First-principles data

crystal & symmetry & case & functional & volume [A^3/atom] & experimental value \\
\hline
BiNbZr & I4/mmm, No. 139 & - & optB88-vdW & 23 & - \\
AlMgSr & P4/nmm, No. 129 & - & DFT (LDA) & 28 & - \\
CdGe$_{2}$ & R-3m, No. 166 & - & MACE-MPA-0 (machine-learned potential) & 23 & - \\
InK$_{2}$I$_{5}$ & C2, No. 5 & - & hybrid DFT (HSE06) & 52 & - \\
Sc$_{2}$SbTe & P4/mmm, No. 123 & - & DFT (r2SCAN) & 25 & - \\
InCdAsS & R3m, No. 160 & -0.75% axial strain in the [0001] direction & DFT (PBEsol) & 26 & - \\
GaNi$_{2}$Zn & P4/mmm, No. 123 & - & r²SCAN+rVV10 & 12 & - \\
SrSn & Cmcm & - & r²SCAN+D3(BJ) & 34 & volume = 34.25 Å³/atom (diffraction) \\